Calculated properties

Crystal	Symmetry	Case	Functional	Remark	Mean atomic volume [A^3/atom]	observed
TiFe₂Co₂Au intermetallic	Imm2, no. 44	+1% (001) biaxial strain	r²SCAN	doubtful	13.2	-
Cu2 Hg1 In2 S2 Se3	Cm, no. 8	-	PET-OMAD-S (machine-learned potential)	-	23.5	-
MgCd2O3	P-3m1	+0.75% biaxial strain in the (0001) plane	PET-OMat-S (machine-learned potential)	-	12.4	-
W5Mo4	I4/mmm	-	WC	-	15.7	-
AuIn2	Fm-3m	-	HSE	-	23.8	volume = 22.91 Å³/atom (diffraction)
Ti6Nb4CoPd	I4/mmm	-	GGA-PBEsol	-	15.8	-
TiNbGa₂ intermetallic	P4/mmm, no. 123	-	GGA-PBEsol	-	15.5	-
ordered Mg₀.₅Cd₀.₅Al₂O₄	F4̄3m, no. 216	-	MACE-MPA-0 (machine-learned potential)	-	10.3	-
lithium silver gallium sulfide LiAgGa₂S₄	I4̄2m, no. 121	-	HISS	-	20.4	-
cobalt chromium oxide CoCrO₃	R3̄, no. 148	-	revPBE0	-	9.1	-
Ac1 Na1 Se1 Te1	R3m, no. 160	-	BEEF-vdW	-	34.2	-
rubidium palladium mercury chloride Rb₂PdHg₂Cl₈	C2/m, no. 12	-	GGA-PBEsol	-	27.6	volume = 27.85 Å³/atom (diffraction)